GGA-PBEsol run on AgBa₂LiSb₂ (P6̄m2, hexagonal) (remark: without LO-TO splitting) finished: highest optical phonon frequency at Γ = 342 cm⁻¹
PET-OMat-S (machine-learned potential) run on Al₃AuY₃Si₂ (P6̄2m, hexagonal) finished: B0 = 91 GPa
GGA-PBEsol run on NiAuMn (I4mm, tetragonal) (remark: not the ground state) finished: cell volume per atom = 13.5 Å^3/atom
r²SCAN+rVV10 run on Bi₂STeBr₂ (P3m1, trigonal) finished: computed Eg = 1.24 eV
LDA run on AlCo₇ (Fm3̄m, cubic), [001] axis strained by +1.5%, remaining dimensions unchanged finished: electronic density of states near the Fermi level (within about 0.2 eV) = 1.472 states/eV per atom, degree of spin polarisation around EF = -61.13 %, maximum site-projected spin moment = 1.457 μ_B
mBEEF run on CsKMg2As2 (P4mm) finished: cell volume per atom = 29.9 Å^3/atom
r²SCAN run on AlGa₂P₂As (I4̄m2, tetragonal) finished: unit cell dimension a = 3.913 Å, c-axis lattice parameter = 16.56 Å, calculated density = 3.972 g/cm3, mean nearest-neighbour (NN) spacing = 2.385 Å
PET-MAD-S 1.6 (machine-learned potential) run on Ca3AuN (Pm-3m), -1.2% uniaxial strain along [001] finished: cell volume per atom = 22.0 Å^3/atom; vs experiment: unstrained Ca3AuN (Pm-3m): volume = 22.42 Å³/atom (diffraction)
r²SCAN run on Al₃Cu₂Ni (P3̄m1, trigonal) finished: phonon-limited basal-plane resistivity at room temperature = 6.083 uOhm cm, e-ph resistivity at room temperature (I ∥ c) = 6.657 uOhm cm, λ = 0.229, 300 K electron mean free path = 23.25 nm
PET-OMat-S (machine-learned potential) run on MgZn3S2Te2 (C2), -1.6% uniaxial strain along [100] finished: min. optical phonon freq. at Γ (imag. as negative) = 65.13 cm⁻¹
rVV10 run on ZrTiS6 (Pm) finished: cell volume per atom = 20.3 Å^3/atom
r²SCAN run on Bi₂YLa (C2/m, monoclinic) finished: electronic density of states near the Fermi level (within about 0.4 eV) = 0.123 states/eV per atom